Calculated properties

Experiment gives undoped AgHgAsS3 (Cc) an optical gap of 1.9 eV (at an unstated temperature). With DFT-r2SCAN, we obtain for a neutral sulfur vacancy defect (next to 2 Ag, 1 As and 1 Hg) in laffittite (AgHgAsS₃) (36-atom cell) a calculated largest spacing between adjacent energy levels near the Fermi level of 1.104 eV and a calculated HOMO-LUMO gap of 1.104 eV.

Calculations on the (112̄0) surface of GeSi₄C [P3m1] (7.2 Å film) with DFT-PBEsol yield a surface energy per unit area of 0.93 J m-2.

With PBE+D3(BJ), we obtain for the (100) surface of CdSb₂ [Pna2₁] (11.3 Å film) a valence band maximum below the vacuum level of 4.31 eV.

With PET-OMat-S (machine-learned potential), we obtain for TiMoAl₆ [C2/m] a V/N of 15.4 Å³ per atom.

Calculations on the (100) surface of copper metavanadate (CuV₂O₆) [P1̄] (3.5 Å film) with DFT-PBEsol yield a valence band maximum below the vacuum level of 6.45 eV.

Calculations on a sheet of NiNb₂S₅ [Cmcm] (1 layer) with DFT-PBEsol (remark: doubtful: it includes the strain energy of another functional's geometry) yield an E_form of -1.03 eV atom⁻¹.

Calculations on substitutional cobalt on the iridium site in cubic Laves phase YIr₂ (1 in 16) with PET-OMat-S (machine-learned potential) yield a ΔE_sub of 0.77 eV.

With PBE+D3(BJ), we obtain for ordered In₀.₅Ga₀.₅S₀.₅Se₀.₅ [R3m] (remark: without LO-TO splitting) a top zone-centre optical mode of 292 cm⁻¹.